Computed values

With MACE-MPA-0 (machine-learned potential), we obtain for La₂RuAlO₆ (lanthanum ruthenium aluminum oxide) (No. 123) (remark: without LO-TO splitting) a highest-frequency Γ mode without LO–TO splitting of 727 1/cm. With EAM (force field), we obtain for ZrGa2-type TiAl₂ (remark: without LO-TO splitting) a highest-frequency Γ mode without LO–TO splitting of 399 1/cm. With DFT-PBEsol, we obtain for rock-salt VC (Fm-3m) (+0.8% biaxial strain in the (001) plane) (remark: without LO-TO splitting) a highest-frequency Γ mode without LO–TO splitting of 577 1/cm. With EAM (force field), we obtain for B2 NiAl (No. 221) (ε_[111] = +1%, uniaxial) (remark: without LO-TO splitting) a highest-frequency Γ mode without LO–TO splitting of 324 1/cm. Calculations on CoNi3 (R-3m) with EAM (force field) (remark: without LO-TO splitting) yield a highest-frequency Γ mode without LO–TO splitting of 309 1/cm. Calculations on ZnSe (zinc selenide) ((001) in-plane biaxial strain of -3%) with Stillinger-Weber (force field) (remark: without LO-TO splitting) yield a highest-frequency Γ mode without LO–TO splitting of 348 1/cm. In the lab, unstrained ZnSe (zinc blende, F-43m) shows a highest zone-centre phonon of 205 cm⁻¹ (powder, 300 K, Raman scattering). Calculations on SiGe (No. 38) ((100) in-plane biaxial strain of +2.4%) with PET-MAD-S 1.6 (machine-learned potential) (remark: without LO-TO splitting) yield a highest-frequency Γ mode without LO–TO splitting of 439 1/cm. Experiment gives Si0.5Ge0.5 (diamond-type random alloy, Fd-3m) a highest zone-centre phonon of 490 cm⁻¹ (film, 300 K, Raman scattering). Calculations on Mn₃CoNi₂P₃ (manganese cobalt nickel phosphide) (No. 38) with PET-OMat-S (machine-learned potential) (remark: without LO-TO splitting) yield a highest-frequency Γ mode without LO–TO splitting of 402 1/cm. Calculations on Ta₂TiC₂ (tantalum titanium carbide) (No. 166) with PET-OMat-S (machine-learned potential) (remark: without LO-TO splitting) yield a highest-frequency Γ mode without LO–TO splitting of 641 1/cm. With DFT-PBEsol, we obtain for RuVSi₄ (ruthenium vanadium silicide) (No. 123) (remark: without LO-TO splitting) a highest-frequency Γ mode without LO–TO splitting of 424 1/cm. With MACE-MPA-0 (machine-learned potential), we obtain for HgMg3S3Se (P3m1) (remark: without LO-TO splitting) a highest-frequency Γ mode without LO–TO splitting of 362 1/cm. Calculations on BP (P63mc) (on the lattice of BAs) with DFT-PBEsol (remark: without LO-TO splitting) yield a highest-frequency Γ mode without LO–TO splitting of 683 1/cm. Experiment gives unstrained BP (zinc blende, F-43m) a highest zone-centre phonon of 794 cm⁻¹ (300 K, Raman scattering). Calculations on BaAu₂Se₂ (barium gold selenide) (No. 139) with PBE+D3 (remark: without LO-TO splitting) yield a highest-frequency Γ mode without LO–TO splitting of 147 1/cm. With PET-OMat-S (machine-learned potential), we obtain for Hf3ZrN2 (Amm2) (remark: without LO-TO splitting) a highest-frequency Γ mode without LO–TO splitting of 508 1/cm. Calculations on In4PAs2Sb (Pmm2) with GFN1-xTB (tight binding) (remark: without LO-TO splitting) yield a highest-frequency Γ mode without LO–TO splitting of 326 1/cm. Calculations on ZrSiO₄ (No. 65) (same cell size and shape as GeSiO₄) with DFT-PBE (remark: without LO-TO splitting) yield a highest-frequency Γ mode without LO–TO splitting of 1039 1/cm. Experimentally, unstrained ZrSiO4 (zircon, tetragonal, I41/amd) has a highest zone-centre phonon of 1008 cm⁻¹ (Raman spectroscopy). With DFT (LDA), we obtain for BaSe (barium selenide) (No. 225) (same cell size and shape as BaS) (remark: without LO-TO splitting) a highest-frequency Γ mode without LO–TO splitting of 136 1/cm. As measured, unstrained BaSe (Fm-3m) has a highest zone-centre phonon of 100 cm⁻¹ (infrared reflection TO mode). With DFT-PBEsol, we obtain for α-Li₃N (remark: without LO-TO splitting) a highest-frequency Γ mode without LO–TO splitting of 687 1/cm. Calculations on GeHf₅N₈ (No. 82) with PET-OMat-S (machine-learned potential) (remark: without LO-TO splitting) yield a highest-frequency Γ mode without LO–TO splitting of 793 1/cm. With PET-OMat-S (machine-learned potential), we obtain for rutile TiO₂ (-3% (001) biaxial strain, out-of-plane dimension fixed) (remark: without LO-TO splitting) a highest-frequency Γ mode without LO–TO splitting of 847 1/cm. Experiment gives unstrained TiO2 (rutile, P42/mnm) a highest zone-centre phonon of 826 cm⁻¹ (B2g, highest Raman-active mode). Calculations on MgGeN₂ (No. 160) with PET-MAD-S 1.6 (machine-learned potential) (remark: without LO-TO splitting) yield a highest-frequency Γ mode without LO–TO splitting of 854 1/cm. With AM05, we obtain for ZnCd3Se2Te2 (P3m1) (remark: without LO-TO splitting) a highest-frequency Γ mode without LO–TO splitting of 199 1/cm. With DFT-PBEsol, we obtain for CuAu-ordered InGaSb₂ (No. 115) (ε_[100] = +2.4%, uniaxial) (remark: without LO-TO splitting) a highest-frequency Γ mode without LO–TO splitting of 200 1/cm. With PET-MAD-S 1.6+D3(BJ) (machine-learned potential), we obtain for BiSbSeTe₂ (No. 160) (at a pressure of 1.5 GPa) (remark: without LO-TO splitting) a highest-frequency Γ mode without LO–TO splitting of 178 1/cm.